Computed values

K4InI5 (I4/m) by PBEsol => heat of formation -1.4 eV/atom
SnZrY (P4/nmm, No. 129) by HSE06 (remark: without LO-TO splitting) => highest Γ-point phonon frequency 223 cm⁻¹
In3ZrHfMg (I4/mmm, No. 139) by r2SCAN (remark: doubtful: the cell and its end members may not have kept one structure) => energy relative to the composition-weighted average of MgHf2In3 and MgZr2In3 in their P4/mmm forms 0.458 meV/atom
MgCa2Te3 (P-3m1, No. 164) by PET-OMAD-S (machine-learned potential) => volume per atom 29 Å3/atom
Rb2ZrBr6 (I4/m) by evGW0@r²SCAN => calculated E_g (direct) 5.471 eV
NbSi (Pm-3m, No. 221) by WC (remark: doubtful: it includes the strain energy of another functional's geometry) => heat of formation -0.3 eV/atom
Zn2MgO3 (P3m1, No. 156) by rSCAN => calculated E_g 1.8 eV; vs observed: Zn2MgO3 (alloy, P63mc): band gap = 3.99 eV (film, optical transmission)
CuPtZr4 (I422, No. 97) by PBEsol => volume per atom 19 Å3/atom